* ordered Hf0.5Zr0.5TiN (Cmmm), (100) face, 10.4 Å film: PBEsol density of states within about 0.2 eV of the Fermi level 0.683 states/eV per atom
* 3R-tungsten(IV) sulfide (R3m), freestanding sheet, 2 layers: r2SCAN+rVV10 (remark: doubtful) ionization energy 5.41 eV; vs experiment: WS2 (R3m): ionisation energy 5.74 eV (film, 1 layer)
* ordered TaAs0.5P0.5 (P-6m2): r2SCAN volume 16.6 Å³/atom
* ordered Ga0.5Al0.5Sb (R3m): SevenNet-l3i5 (machine-learned potential) energy of formation -0.15 eV/atom
* Hf4N3 (R3m): MACE-MPA-0 (machine-learned potential) energy of formation -1.56 eV/atom
* HfZrCl8 (P2): PET-OMat-S+D3(BJ) (machine-learned potential) volume 27.5 Å³/atom
* NbReSi (P-62m): PBEsol lattice constant a 6.819 Å, lattice constant c 3.278 Å, density 11.59 g/cm³, mean distance to the nearest neighbour 2.524 Å, shortest distance between two atoms 2.410 Å; vs experiment: a = 6.719, c = 3.485 Å (hexagonal ZrNiAl-type, 300 K, powder XRD)
* hafnium germanate (Cmmm), (100) face, 9.9 Å film: PBE surface energy 0.89 J/m2
* BiSb3Se4Te2 (Pm), freestanding sheet, 2 layers: SCAN mean electron mass 0.11 m_e
* Mo3ReS8 (Pmm2): optB88-vdW (remark: doubtful: it includes the strain energy of another functional's geometry) energy of formation -0.93 eV/atom
* ordered Cd0.2Hg0.2Zn0.6S (R3m), (11-20) face, 3.9 Å film: PET-OMat-S (machine-learned potential) surface energy 0.21 J/m2
* cotunnite-type calcium dihydride (Pnma), (010) face, 8.8 Å film: LDA electron affinity 1.65 eV
* AgIn, (100) surface slab, about 7 Å thick (on the ordered crystal's own axes), with Ga for the outermost In: LDA work function 4.51 eV
* HfZrO4 (P-4m2), Bi substituting for Zr, 1 in 4: PBE0@PBE computed widest gap near the Fermi level 4.188 eV, computed gap between filled and empty levels 1.561 eV, net spin moment of the cell 1 μB, largest spin moment on one atom 0.166 μB
* HfNbCN (P4/mmm), P substituting for C, 12.5% P: PBE lattice constant a 3.209 Å, lattice constant c 4.612 Å, mean distance from the doped site to its 6 nearest neighbours 2.454 Å, change in volume per atom 3.163 %
* In2AlAs3 (I-4m2), (100) face, 10.5 Å film: r2SCAN mean distance to the nearest neighbour 2.540 Å, distance between the film's outermost nuclei 9.054 Å, shortest distance between two atoms 2.425 Å